Simulation summary

Crystal & Symmetry & Case & Theory & Remark & Result & experiment \\
\hline
C$_{24}$H$_{16}$F$_{4}$I$_{2}$N$_{2}$ & P$\bar{1}$, #2 & uniaxial [010] strain of +1.2% & r²SCAN+D3(BJ) & - & orientationally averaged effective hole mass (harmonic average) 2.958 m_e & - \\
Hf$_{2}$TaRu & P4/mmm, #123 & - & MACE-MPA-0 (machine-learned potential) & - & V/N 19 Å³/atom & - \\
CoPd & P4/mmm, #123 & - & PBEsol & - & V/N 13 Å³/atom & - \\
B$_{7}$Bi$_{3}$As$_{2}$Sb$_{2}$ & R3m, #160 & - & PET-MAD-S 1.6 (machine-learned potential) & - & G$_{Hill}$ 79.20 GPa; polycrystalline Young's modulus (Hill) 186.8 GPa; elastic tensor component C$_{11}$ 209.0 GPa; elastic tensor component C$_{12}$ 47.27 GPa; elastic tensor component C$_{13}$ 30.03 GPa; elastic tensor component C$_{33}$ 241.3 GPa & - \\
BaVO$_{3}$ & Cmmm, #65 & - & PBEsol & - & Debye temperature from elastic constants 619.1 K & - \\
Ga$_{5}$PAs$_{4}$ & Imm2, #44 & -1.5% (001) biaxial strain & LDA & - & strain energy per atom 3.983 meV/atom; mean in-plane normal stress in the tension-positive convention -1.974 GPa & - \\
wurtzite indium(III) phosphide & - & -2.4% (10$\bar{1}$0) biaxial strain & Vashishta (force field) & - & strain energy per atom 10.15 meV/atom; mean in-plane normal stress in the tension-positive convention -2.553 GPa & - \\
C$_{7}$H$_{3}$F$_{2}$N & P2$_{1}$/m, #11 & - & PET-OMAD-S+D3(BJ) (machine-learned potential) & without LO-TO splitting & highest-frequency Γ mode without LO–TO splitting 3137 cm-1 & - \\
LuNiC$_{2}$ & P4/nmm, #129 & - & PET-OMat-S (machine-learned potential) & - & G$_{Hill}$ 83.78 GPa; polycrystalline Young's modulus (Hill) 216.6 GPa; elastic tensor component C$_{11}$ 259.6 GPa; elastic tensor component C$_{12}$ 119.9 GPa; elastic tensor component C$_{13}$ 114.9 GPa; elastic tensor component C$_{33}$ 361.9 GPa & - \\
LaPtSn$_{2}$Si & I4mm, #107 & - & PET-OMat-S (machine-learned potential) & without LO-TO splitting & highest-frequency Γ mode without LO–TO splitting 371 cm-1 & - \\
Nb$_{4}$ZrSTe$_{9}$ & Cm, #8 & - & rVV10 & - & DOS within ~0.4 eV of E$_{F}$ 0.474 states/eV per atom & - \\
CaMnO$_{3}$ (calcium manganate) & Cmcm, #63 & - & PBEsol & - & largest on-site spin moment 2.551 μ_B; magnetocrystalline anisotropy energy E$_{MCA}$ (positive favors an easy axis) -0.011 meV/atom; magnetocrystalline anisotropy constant K (K > 0 for an easy axis) -0.108 MJ/m³; local orbital moment on the most magnetic species -0.024 μ_B & CaMnO3 (perovskite, Pnma): ordered moment 2.6 μB (for Mn, neutron diffraction) \\
RaMnSO$_{6}$ & P312, #149 & at 6 gigapascals & BEEF-vdW & - & V/N 13 Å³/atom & - \\
Mo4Ag3 & Fmmm & - & vdW-DF2 & - & computed electronic band gap 0.0 eV & - \\
C$_{14}$H$_{10}$P$_{4}$ & P$\bar{1}$, #2 & - & r²SCAN+D3(BJ) & - & V/N 12 Å³/atom & - \\
MgCd$_{3}$Se$_{3}$Te & P3m1, #156 & - & PET-OMAD-S+D3(BJ) (machine-learned potential) & without LO-TO splitting & highest-frequency Γ mode without LO–TO splitting 288 cm-1 & - \\
Zr$_{2}$Pt$_{2}$Se$_{5}$Te$_{3}$ & P3m1, #156 & +2.4% (0001) biaxial strain & r²SCAN+D3(BJ) & - & V/N 26 Å³/atom & - \\
NbW & I4$_{1}$/amd, #141 & - & PET-OMAD-S (machine-learned potential) & - & V/N 17 Å³/atom & - \\
PbSnO3 & P4/mbm & - & HSE06 & - & computed electronic band gap 3.0 eV & PbSnO3 (Fd-3m): band gap 2.8 eV (powder, UV-vis diffuse reflectance) \\
AsPO$_{4}$ & I4$_{1}$/a, #88 & at 6 gigapascals & HISS & - & computed minimum direct energy gap 5.378 eV & - \\
Al$_{7}$As$_{4}$Sb$_{3}$ & R3, #146 & uniaxial [0001] strain of +1.6% & HSE06 & - & V/N 26 Å³/atom & - \\
Ti$_{2}$Ru$_{2}$CoCuAl$_{2}$ & I$\bar{4}$, #82 & - & PBEsol & - & computed electronic band gap 0.0 eV & - \\
Ni$_{2}$Cu$_{4}$In$_{7}$Sn & Pm, #6 & - & r2SCAN & - & average first-shell bond length around the In site 2.784 Å & - \\
LiFeHfZrO$_{6}$ & R3, #146 & - & r2SCAN & - & V/N 11 Å³/atom & - \\
Mg$_{3}$Y$_{2}$LuN$_{3}$O$_{3}$ & C2/m, #12 & - & r2SCAN & - & effective mass of electrons 0.28 m_e & - \\
Ga$_{4}$AlInN$_{6}$ & R3, #146 & +2% (11$\bar{2}$0) biaxial strain & r2SCAN & - & strain energy per atom 10.43 meV/atom; mean in-plane normal stress in the tension-positive convention 7.077 GPa & - \\
NbV4Co & F-43m & - & LDA & doubtful: it includes the strain energy of another functional's geometry & enthalpy of formation 0.2 eV per atom & - \\
chalcopyrite silver aluminium sulfide & I$\bar{4}$2d, #122 & - & BEEF-vdW & - & V/N 22 Å³/atom & volume 20.80 Å³/atom (diffraction) \\
Ag2UF6 & P-62m & - & PBEsol+U & - & V/N 14 Å³/atom & - \\
Nb$_{2}$AuAl$_{3}$ & R$\bar{3}$m, #166 & - & PBEsol & - & bulk modulus B$_{0}$ 165 GPa & - \\
AgInSeTe & R3m, #160 & +2.4% (0001) biaxial strain, out-of-plane dimension fixed & r2SCAN & - & ⟨d$_{NN}$⟩ 2.761 Å; minimum first-shell distance around Te 2.731 Å; maximum distance from Te to its first-shell neighbors 2.767 Å & - \\
Zr$_{5}$NbC$_{5}$ & C2/m, #12 & uniaxial [001] strain of +1.5% & PET-OMAD-S (machine-learned potential) & - & strain energy per atom 2.547 meV/atom; σ$_{uniaxial}$ (tensile > 0) 4.037 GPa & - \\